Formula & Space group & Case & Method & Remark & Result & experiment \\
\hline
monoclinic InAsTe3 & P21/m, monoclinic & - & r2SCAN+rVV10 & - & modulus of rigidity (G) 17 GPa; tensile modulus 43 GPa & - \\
tetragonal K2VO(P2O7) & P4bm, tetragonal & - & r2SCAN+U & the magnetic order is undecided & site magnetic moment (max.) 0.71 μ_B; volume magnetization μ0M 0.00 T; energetic preference for ferromagnetism over the lowest-lying alternative ordering -1 meV per magnetic atom & - \\
hexagonal Sc5Bi3(10-10) surface & P63/mcm, hexagonal & - & r2SCAN+rVV10 & - & work function 3.98 eV & - \\
triclinic DyYGaAlO6 & P-1, triclinic & - & r2SCAN meta-GGA & 4f moments left out & magnetic moment per atom 0.00 μB/atom & - \\
tetragonal Cs2K2Ni3F10 & I4/mmm, tetragonal & - & r2SCAN+rVV10 & - & modulus of rigidity (G) 30 GPa; tensile modulus 78 GPa & - \\
orthorhombic ZnAlCrSe4 & Imma, orthorhombic & - & r2SCAN meta-GGA & - & bulk modulus 77 GPa & - \\
trigonal BiTa3O9 & P-3m1, trigonal & - & HSE06 hybrid DFT & - & calculated electronic band gap 4.15 eV & - \\
orthorhombic Cs2NiAl4Si2 & Ccce, orthorhombic & - & r2SCAN+rVV10 & - & bulk modulus 22 GPa & - \\
triclinic WO3 & - & - & DD-RSH-CAM with spin-orbit coupling & - & calculated electronic band gap 3.93 eV & band gap = 2.6 eV (δ (triclinic), before transition to ε phase near -40 C) \\
MgCd4Be3Te8 & P-4 & - & HSE06 hybrid DFT & - & calculated electronic band gap 2.55 eV & - \\
BiGaO3 & R3c & - & r2SCANh & - & calculated electronic band gap 4.34 eV & - \\
V6NiGe & Pm-3 & (312) surface & GGA-PBEsol & - & work function 4.08 eV & - \\
SrMgB2O5 & P21 & (10-1) surface & r2SCAN meta-GGA & - & γ_surf 0.88 J m⁻² & - \\
trigonal CoFeV6N8 & P3m1, trigonal & - & r2SCAN meta-GGA & - & bulk modulus 297 GPa & - \\
tetragonal CuCd2MnS4 & I-42m, tetragonal & - & r2SCAN meta-GGA & - & formation energy -0.70 eV per atom & - \\
rhombohedral MnFe2NiAl4 & R-3m, rhombohedral & - & r2SCAN meta-GGA & - & site magnetic moment (max.) 3.16 μ_B; volume magnetization μ0M 0.00 T; abs((N_↑ − N_↓)/(N_↑ + N_↓)) at EF 0.00 %; energetic preference for ferromagnetism over the lowest-lying alternative ordering -51 meV per magnetic atom & - \\
tetragonal Si35C37 & P-4m2, tetragonal & element: Cu & HSE06 hybrid DFT & - & average binding energy Eb of Cu inserted into the lattice voids -4.30 eV; ΔV/V0 on Cu insertion 16.1 %; calculated electronic band gap with the voids filled by Cu atoms 0.33 eV & - \\
orthorhombic NaNb6Ge6Sb6 & Amm2, orthorhombic & - & r2SCAN+rVV10 & - & magnetic moment per atom 0.00 μB/atom & - \\
Li7BiGa4O12 & Pmn21 & - & HSE06 hybrid DFT & - & calculated electronic band gap Eg with SOC included 3.23 eV & - \\
orthorhombic TaSi2P2SeS & Pnma, orthorhombic & - & r2SCAN meta-GGA & - & bulk modulus 34 GPa & - \\
monoclinic Hf2N2Te & C2/c, monoclinic & - & HSE06 hybrid DFT & - & formation energy -1.56 eV per atom & - \\
monoclinic Ba2C3 & C2/m, monoclinic & - & r2SCAN meta-GGA & - & ρ_calc 4.99 g/cm³; energy above the convex hull of competing phases 10 meV atom⁻¹; cohesive energy 5.51 eV per atom & - \\
KLa2GdO4I2 & P4/mmm & - & r2SCAN+rVV10 & the magnetic order is undecided & magnetic moment per atom 0.70 μB/atom & - \\
triclinic Gd8AgGa7O24 & P-1, triclinic & - & HSE06 hybrid DFT & the magnetic order is undecided & site magnetic moment (max.) 6.88 μ_B; volume magnetization μ0M 0.00 T; energetic preference for ferromagnetism over the lowest-lying alternative ordering -1 meV per magnetic atom & - \\
triclinic Mn15Si17O48(1-10) surface & P1, triclinic & - & r2SCAN+U & - & γ_surf 0.85 J m⁻² & - \\
orthorhombic CoGaGe(102) surface & Pnma, orthorhombic & non-spin-polarized & r2SCAN meta-GGA & - & work function 4.51 eV & - \\
rhombohedral K7NaSn8O12 & R32, rhombohedral & - & the study of doping limits (r2SCAN, against HSE06's band edges) & - & E_CBM − E_pin for n-type doping 0.67 eV & - \\
tetragonal CeNbO4 & I41/amd, tetragonal & - & r2SCAN meta-GGA & - & cell volume per atom 16.1 Å3/atom & CeNbO4 (C2/c): volume = 13.52 Å³/atom (diffraction) \\
orthorhombic MgZnO2 & Pna21, orthorhombic & - & HSE06 hybrid DFT & - & calculated minimum direct band gap 3.87 eV; ρ_calc 4.26 g/cm³; energy above the convex hull of competing phases 40 meV atom⁻¹ & MgZnO2 (alloy, P63mc): band gap = 4.5 eV (film) \\
In3Ga4Al5As12 & I-4 & - & HSE06 hybrid DFT & - & calculated electronic band gap 1.65 eV & - \\
tetragonal Ni6SnSb & P4/mmm, tetragonal & - & r2SCAN meta-GGA & - & ρ_calc 9.81 g/cm³; energy above the convex hull of competing phases 13 meV atom⁻¹; cohesive energy 4.33 eV per atom; electronic DOS g(EF) 0.45 per eV per atom & - \\
monoclinic Hg2Zn2Se3S(110) surface & C2, monoclinic & - & r2SCAN meta-GGA & - & γ_surf 0.31 J m⁻² & - \\